Simulation summary

Compound, Space group, System, Method, Remark, Result, observed
strontium iridium oxide (Sr2Ir2O7), "Fd-3m, #227", -, DFT-r2SCAN, -, net spin moment 0.1 μB per atom, -
Hf-Ga compound HfGa, "Pbcm, #57", (100) surface plane, RPBE, -, RPBE adsorption energy of O -1.24 eV; RPBE-calculated adsorption energy E_ads for CO -1.50 eV; relative adsorption energy Ead(O) − Ead(CO) at the RPBE level 0.26 eV, -
Ti-Ga compound Ti5Ga3, "P63/mcm, #193", -, r2SCAN+rVV10, -, bulk modulus B 129 GPa, -
titanium vanadium nitride (Ti2VN2), "Immm, #71", -, DFT-r2SCAN, -, crystal density 5.43 g cm⁻³; E_hull (compound itself excluded from the hull) 105 meV/atom; atomisation energy per atom 6.20 eV per atom; DOS at EF 0.51 per eV per atom, -
Ti-Rh-Al compound Ti2Rh5Al, "Pbam, #55", -, DFT-PBEsol, -, average volume per atom 14 Å^3/atom, -
Mg2ZnTe3, Cc, -, DFT-HSE06, -, calculated minimum direct band gap 2.93 eV; calculated band gap with SOC 2.64 eV, -
erbium palladium germanide (Er3PdGe3), "C2/m, #12", -, DFT-r2SCAN, -, E_form -1.0 eV per atom, -
strontium lanthanum oxide (Sr3La4O9), "Cc, #9", -, a search for surface states (r2SCAN), a learned potential puts a cut that couldn't be used 0.19 J/m² lower, calculated extent of unoccupied surface states into the band gap 1.67 eV; calculated extension of filled surface states into the gap from the valence band edge 0.32 eV; calculated portion of the bandgap spanned by surface states 1.99 eV, -
zirconium nitride (Zr3N), "R-3c, #167", -, DFT-r2SCAN, -, crystal density 6.55 g cm⁻³; E_hull (compound itself excluded from the hull) 13 meV/atom; atomisation energy per atom 6.49 eV per atom; DOS at EF 0.78 per eV per atom, -
cesium lanthanum zinc telluride (CsLaZnTe3), "Cmcm, #63", -, HSE06+D3, -, average volume per atom 36 Å^3/atom, "volume 37.97 Å³/atom (153 K, diffraction)"
Ti-Mo-Al compound TiMoAl6, "P4/mmm, #123", N at an interstitial site, DFT-r2SCAN, -, binding energy of an extra nitrogen atom to the host lattice 0.18 eV; change in cell volume induced by one extra nitrogen atom 5.1 Å3; ΔM_tot of the cell on adding one N atom 0.00 Bohr magnetons, -
NiGeSb, "P21/c, #14", -, r2SCAN+rVV10, -, average volume per atom 18 Å^3/atom, -
lanthanum tantalum nitride (La2TaN3), "Immm, #71", -, DFT-r2SCAN, -, crystal density 8.49 g cm⁻³; E_hull (compound itself excluded from the hull) -2 meV/atom; atomisation energy per atom 6.55 eV per atom; DOS at EF 0.08 per eV per atom, -
Au2TeS, "Cm, #8", -, r2SCAN+rVV10, -, crystal density 9.49 g cm⁻³; E_hull (compound itself excluded from the hull) 24 meV/atom; atomisation energy per atom 3.32 eV per atom; DOS at EF 0.08 per eV per atom, -
tantalum boride (TaB), "Cmcm, #63", -, DFT-r2SCAN, -, DOS at EF 0.204 per eV per atom, -
pyrite-type PtBi2, Pa-3, -, r2SCAN+rVV10, -, E_form -0.3 eV per atom, -
Mg8Hg8Zn15SnSe32, P-4, -, HSEsol, -, E_form -0.8 eV per atom, -
InZnPTe, "R3m, #160", -, DFT-HSE06, -, HSE06 hole complexity factor 1.1; HSE06 hole effective mass along the lightest direction 0.27 mₑ; HSE06 hole effective mass along the heaviest direction 1.09 mₑ; min[E_VB1(k) − E_VB2(k)] for the top two valence bands near the VBM (HSE06) 0.08 eV; assured valence-band Fermi surface complexity factor Nv*K* from HSE06 1.1; assured HSE06 hole DOS effective mass 0.38 mₑ, -
chalcopyrite CuBSe2, I-42d, -, DFT-r2SCAN, -, average volume per atom 17 Å^3/atom, -
Ba-Ca-Bi compound BaCaBi3, "Pnna, #52", (001) surface plane, r2SCAN+rVV10, -, work function Φ 3.6 eV, -
gadolinium bismuth scandium oxide (Gd15Bi16ScO48), "R3, #146", -, DFT-r2SCAN, -, E_form -2.5 eV per atom, -
K4TeO5, "I4, #79", -, DFT-HSE06, -, E_form -1.4 eV per atom, -
bismuth tin selenide (Bi2SnSe4), "R-3m, #166", -, r2SCAN+rVV10, -, E_form of the lowest-energy stoichiometric antisite pair 0.30 eV, -
FeB-type HfSi, Pnma, -, "r2SCAN, Reuss's bound at 300 K", -, r2SCAN-calculated K_Reuss at 300 K 153.8 GPa, -